DFT results

| Formula | Symmetry | Case | Functional | Cell volume per atom [A^3/atom] | observed |
|---|---|---|---|---|---|
| NaLiTaNbO6 | R3, rhombohedral | +3% biaxial strain in the (11-20) plane | PBE | 12.3 | - |
| m-HfO2 | - | +1.5% uniaxial strain along [100] | SevenNet-l3i5 (machine-learned potential) | 11.8 | unstrained HfO2 (P21/c): volume 11.53 Å³/atom (diffraction) |
| hcp Pd | P63/mmc | +2% biaxial strain in the (10-10) plane | PBE | 15.7 | unstrained Pd (Fm-3m): volume 14.71 Å³/atom (diffraction) |
| LiYCu4 | F-43m, cubic | - | PBEsol | 14.7 | - |
| monoclinic Cu2SnS3 | - | - | MACE-MPA-0 (machine-learned potential) | 20.4 | volume 20.11 Å³/atom (diffraction) |
| CsLaSb2O7 | P4/mmm, tetragonal | - | SevenNet-l3i5 (machine-learned potential) | 16.4 | - |
| Ge | Ia-3 | +3% biaxial strain in the (110) plane | Tersoff (force field) | 21.8 | unstrained Ge (Fd-3m): volume 22.63 Å³/atom (diffraction) |
| β-NiAl | - | - | PBE | 12.1 | volume 11.96 Å³/atom (diffraction) |